Computed values

When MnTiN [P4/mmm] is calculated with DFT (r2SCAN), the largest atomic moment is 3.90 μB, the magnetisation is 0.00 T, the size of the spin polarisation at Fermi level is 0.00 % and the lead of parallel spins over the best other order is -181 meV per magnetic atom. As measured, AlO4P (P3221) has a formation enthalpy of -1734 kJ/mol (298.15 K, HF solution calorimetry of Juza et al.). When AlO₄P [P2₁] is calculated with the RPA on formation and cohesion (on r2SCAN's orbitals), the formation energy by the RPA is -2.86 eV per atom and the cohesive energy by the RPA is 5.59 eV per atom. We ran r2SCAN+rVV10 on Cu₃In₂Sb₄ [P3] and found that its density is 6.53 g/cm³, its energy above competing phases is 43 meV/atom, its cohesive energy is 3.25 eV/atom and its states at Fermi level is 0.16 per eV per atom. Experimentally, MgF2 (sellaite, P42/mnm) has a density of 3.148 g/cm³. We ran r2SCAN+U on MgF2 [Pbcn] and found that its density is 3.22 g/cm³. When the (100) surface plane of Ru₃Si₂V [P4/nmm] is calculated with DFT (r2SCAN), the work function is 4.7 eV. We ran DFT (r2SCAN) on Fe₇O₁₈Ta₃ [P312] (remark: the magnetic order is undecided) and found that its lead of parallel spins over the best other order is -336 meV per magnetic atom. As measured, CaTe (Fm-3m) has a cohesive energy of 662 kJ/mol (heats of formation) and a formation enthalpy of -272.1 kJ/mol. When CaTe [P63/mmc] is calculated with the RPA on formation and cohesion (on r2SCAN's orbitals), the cohesive energy by the RPA is 3.75 eV per atom and the formation energy by the RPA is -1.86 eV per atom. We ran r2SCAN+rVV10 on LaAlSiS5 [Fmmm] and found that its net magnetic moment is 0.0 μB/atom. Measurements on Mg3Sb2 (α, P-3m1) find a band gap of 0.82 eV (298 K). We ran r2SCANh on Mg3Sb2 [P42/nmc] and found that its calculated band gap is 1.9 eV. We ran DFT (r2SCAN) on ordered Sc₀.₅In₀.₅N [P3̄m1] and found that its volume is 12 Å³/atom. When MgSe (phase not stated) is measured, the cohesive energy is 662 kJ/mol (heats of formation). When rock-salt MgSe [Fm-3m] is calculated with diffusion Monte Carlo on cohesion (with LDA's fixed nodes), the cohesive energy by diffusion Monte Carlo is 3.54 eV per atom. We ran r2SCAN+rVV10 on B₄Sb₃Zn [P2] and found that its formation energy is 0.0 eV/atom.